Calculated properties

Within PBE, the (11-20) surface of zinc germanium nitride (ZnGeN<sub>2</sub>) (P3m1) (9.5 Å thick) is found to have an electron affinity χ of 4.97 eV. The (001) surface of orthorhombic tantalum(V) nitride (10.3 Å thick) was studied in LDA, where its electron affinity χ equals 4.04 eV. Within vdW-DF-C09, the (010) surface of As3 Ga1 In2 (Cc) (6.3 Å thick) is found to have an electron affinity χ of 4.66 eV. The (100) surface of Ba1 O4 Sr1 Ti1 (I4mm) (5.9 Å thick) was studied in PBEsol, where its electron affinity χ equals 1.86 eV. The (11-20) surface of ordered Sc<sub>0.5</sub>Al<sub>0.5</sub>N (R-3m) (7.6 Å thick) was studied in PBEsol, where its electron affinity χ equals 3.08 eV. Within PBE+D3(BJ), a sheet of Janus SnSSe (P3m1) (1 layer) (remark: doubtful) is found to have an electron affinity χ of 5.36 eV. Within PBEsol, the (11-20) surface of In3GaP4 (R3m) (10.2 Å film) is found to have an electron affinity χ of 4.23 eV. A sheet of Mo4Se5S3 (Cm) (2 layers) was studied in HSE06@PBE (remark: doubtful), where its electron affinity χ equals 3.52 eV. Within PBEsol+D3(BJ), the (11-20) surface of As1 Ga2 N1 (P3m1) (5.4 Å thick) is found to have an electron affinity χ of 4.55 eV. A sheet of α-GeSe (Pnma) (1 layer) was studied in HSE06@PBE, where its electron affinity χ equals 3.24 eV. As measured, GeSe (Pnma) has an electron affinity of 4.27 eV (ionisation energy less the band gap). Within PBE, the (110) surface of thortveitite (Sc2Si2O7) (C2/m) (15.2 Å film) is found to have an electron affinity χ of 3.08 eV. A two-dimensional crystal of Bi2 S3 Sb2 Te3 was studied in HSE06 (remark: doubtful), where its electron affinity χ equals 4.61 eV. The (010) surface of Ge1 Si5 (Imm2) (film thickness: 17.4 Å, termination: H) was studied in PBEsol, where its electron affinity χ equals 3.80 eV. A sheet of tetragonal BiOI (P4/nmm) (3 layers) was studied in r2SCAN+D3(BJ), where its electron affinity χ equals 4.69 eV. Within PBEsol, a sheet of Ga4TeSeS2 is found to have an electron affinity χ of 3.85 eV. The (100) surface of Al2 As1 Ga3 Sb4 (Imm2) (4.3 Å thick) was studied in HSE06, where its electron affinity χ equals 3.85 eV. The (010) surface of In2Ga2AlP5 (Cm) (7.9 Å film) was studied in r2SCAN, where its electron affinity χ equals 4.00 eV. Within optB86b-vdW, a (11-20)-oriented film of As1 P1 Si1 Zn1 (ca. 8 Å thick, in the ordered crystal's own setting, outermost As sites occupied by Bi) is found to have an electron affinity χ of 4.21 eV. Within PBE, the (001) surface of silver diphosphide (AgP<sub>2</sub>) (P2<sub>1</sub>/c) (7.1 Å thick) is found to have an electron affinity χ of 5.06 eV. The (001) surface of rock-salt cesium chloride (Fm-3m) (7.1 Å thick) was studied in PBE, where its electron affinity χ equals 1.14 eV. Within PBE+D3, silicon replacing nitrogen in a sheet of boron nitride (BN) (substituted fraction x = 1/16) (remark: doubtful) is found to have an electron affinity χ of 4.45 eV. The (11-20) surface of Bi1 La1 S3 (P3m1) (6.9 Å thick) was studied in PBE, where its electron affinity χ equals 3.15 eV. Within HSE06, the (110) surface of rutile TiO2 (P42/mnm) (12.9 Å film) is found to have an electron affinity χ of 4.79 eV. Measurements on TiO2 (rutile, P42/mnm) find an electron affinity of 3.9 eV (approximate). The (010) surface of In3GaN4 (Cm) (8.6 Å film) was studied in HSEsol, where its electron affinity χ equals 4.64 eV. The (11-20) surface of Ga1 O3 Sc1 (R3c) (10.3 Å thick) was studied in r2SCAN, where its electron affinity χ equals 3.44 eV. Within PBEsol, the (11-20) surface of CdHg2S3 (P3m1) (6.2 Å film) is found to have an electron affinity χ of 4.53 eV. The (110) surface of chalcopyrite cadmium germanium phosphide (6.1 Å thick) was studied in HSE06@PBE, where its electron affinity χ equals 4.56 eV. As measured, CdGeP2 (chalcopyrite, I-42d) has an electron affinity of 3.98 eV. A two-dimensional crystal of Bi2 Mn1 Se2 Te2 (R-3m) (2 monolayers) was studied in PBE+D3(BJ), where its electron affinity χ equals 4.56 eV. Within PBE, the (11-20) surface of Ca1 Cd2 P2 (P-3m1) (8.5 Å thick) is found to have an electron affinity χ of 3.57 eV. Within PW91, the (100) surface of CuGaS2 (Pmn21) (7.5 Å film) is found to have an electron affinity χ of 4.04 eV. Within HSE06, a (110)-oriented film of indium antimonide (InSb) (around 9 angstroms thick, outermost antimony swapped out for arsenic) is found to have an electron affinity χ of 4.01 eV. A two-dimensional crystal of 2H-cadmium iodide (2 monolayers) was studied in PBE+D3(BJ), where its electron affinity χ equals 3.89 eV.